Simulation summary

| Formula | Symmetry | Case | Theory | Remark | Result | experiment |
|---|---|---|---|---|---|---|
| BeCdZn₂Se₄ | R3m | - | DFT-r2SCAN | - | orientationally averaged effective hole mass (harmonic average) 0.402 m0 | - |
| NbHf₅C₆ | P3̄m1 | - | PET-OMAD-S (machine-learned potential) | - | G_VRH 164.6 GPa; Young's modulus (Voigt–Reuss–Hill average) 401.2 GPa; C11 448.0 GPa; C12 121.0 GPa; C13 146.4 GPa; C33 416.4 GPa | - |
| MgHg4STe4 | Imm2 | -3% uniaxial strain along [001] | MACE-MPA-0 (machine-learned potential) | - | E(ε) − E(0) 2.237 meV per atom; longitudinal stress in uniaxial tension (+) or compression (−) -0.647 GPa | - |
| Ba₂In₂O₅ | C2/m | - | DFT-PBEsol | - | bulk modulus B0 78 GPa | - |
| FeCu₄S₄ | I4̄2m | at 3 gigapascals | DFT-HSE06 | - | magnetic moment 0.44 Bohr magnetons per atom | - |
| SiSe₂ | P6₃mc | - | rVV10 | - | softest optical mode frequency at q = 0 (negative if unstable) 24.82 1/cm | - |
| CuGeAsSe | R3m | - | r2SCAN+rVV10 | - | DOS within ~0.2 eV of EF 0.127 states/eV per atom | - |
| Ba2TcH7 | Cm | - | HISS+SOC | - | CBM effective mass 0.83 m0 | - |
| Sc₂Pt₄ZnCd | Cmmm | - | HISS | - | DOS within ~0.4 eV of EF 0.244 states/eV per atom; Γ-point frequency of the computational cell's topmost phonon branch 295.3 1/cm; formation energy referenced to the I4/mmm phases of ScPt₂Zn and ScPt₂Cd 8.462 meV per atom | - |
| perovskite MgGeO3 | Pnma | - | rigid-ion Morse (force field) | - | volume 9.4 Å³ per atom | MgGeO3 (C2/c): volume 10.88 Å³/atom (293 K, diffraction) |
| LiYAuIn | F4̄3m | - | DFT (LDA) | doubtful: the gap is so narrow that the bands may be inverted | CBM effective mass 0.52 m0 | - |
| FrAg₃S₂ | P3̄m1 | - | DFT-r2SCAN | - | a 5.931 Å; unit-cell parameter c 6.389 Å; D_calc 5.212 g/cm³; mean nearest-neighbour distance 2.613 Å | - |
| Bi₂S₃ | P2₁/c | - | BEEF-vdW | - | theoretical smallest direct gap 0.778 eV | Bi2S3 (Pnma): smallest direct gap 1.7 eV (electrodeposited film) |
| MgSc2In | P4/mmm | - | PET-OMat-S (machine-learned potential) | - | bulk modulus B0 59 GPa | - |
| AlRh₂NiC | P4/mmm | - | SCAN+rVV10 | - | ΔHf -0.28 eV per atom | - |
| Sr₂GeO₄ | P2₁/m | at 2 gigapascals | r2SCANh | - | theoretical bandgap energy 5.39 eV | - |
| AcLaTl₂Se₂S₂ | P2/m | sheared by +0.75% between the [010] and [100] axes | DFT-r2SCAN | without LO-TO splitting | highest phonon wavenumber at q = 0 (without LO–TO splitting) 226 1/cm | - |
| Li₂InGaSe₄ | I4̄ | - | SevenNet-0+D3(BJ) (machine-learned potential) | - | volume 24.2 Å³ per atom | - |
| GaBAs₂ | P3m1 | +1.2% isotropic strain within the (0001) plane | PET-OMAD-S+D3(BJ) (machine-learned potential) | - | volume 17.8 Å³ per atom | - |
| Ta₂NbC₂ | C2/c | - | DFT-PBEsol | - | Debye temperature from elastic wave velocities 489.1 K | - |
| GaAl₅As₆ | P4̄m2 | - | DFT-r2SCAN | - | D_calc 3.962 g/cm³; mean nearest-neighbour distance 2.457 Å; a 4.014 Å; unit-cell parameter c 17.01 Å; average of the 4 shortest interatomic distances from the As site 2.457 Å | - |
| Sr₃PbSe₄ | Pmmm | - | PET-OMat-S (machine-learned potential) | - | softest optical mode frequency at q = 0 (negative if unstable) 14.78 1/cm | - |
| CsRbCa₂Bi₂ | P4mm | - | DFT-PBEsol | - | volume 42.8 Å³ per atom | - |
| BaPdTe | Cmcm | - | DFT-HSE06 | - | volume 29.3 Å³ per atom | - |
| MgCdZn₂Te₄ | R3m | - | DFT-r2SCAN | - | volume 31.5 Å³ per atom | - |
| Ti₃Te₂ | I4/mmm | cell parameters taken from Hf₃Te₂ | PBEsol+DMFT | - | largest screened d-shell local moment in the paramagnetic phase 0.341 Bohr magnetons; largest equal-time local magnetic moment of any d shell 1.701 Bohr magnetons; m*/m_band 1.308 | - |
| V₃Hg | Pm3̄n | - | LDA+SOC | - | DOS within ~0.2 eV of EF 1.762 states/eV per atom; max. atomic spin moment ms 0.264 Bohr magnetons; max. abs. orbital moment on a single atom 0.005 Bohr magnetons | - |
| Zr₂Co₂Zn | C2/m | - | DFT-PBEsol | - | volume 15.2 Å³ per atom | - |
| Na₂Li₂CaP₂ | R3̄m | cell parameters taken from Na₂Li₂SrP₂ | DFT-PBEsol | without LO-TO splitting | highest phonon wavenumber at q = 0 (without LO–TO splitting) 388 1/cm | - |
| Ti4RuPd | P4/mmm | -3% biaxial strain in the (001) plane, other dimensions held | DFT-r2SCAN | - | E(ε) − E(0) 36.96 meV per atom; average in-plane stress (tensile positive) -13.39 GPa | - |
| Pb₃S₂Se | Immm | - | DFT-r2SCAN | - | ΔHf -0.68 eV per atom | - |
| RbPN₂ | Fd3̄m | - | GAM | without LO-TO splitting | highest phonon wavenumber at q = 0 (without LO–TO splitting) 1249 1/cm | - |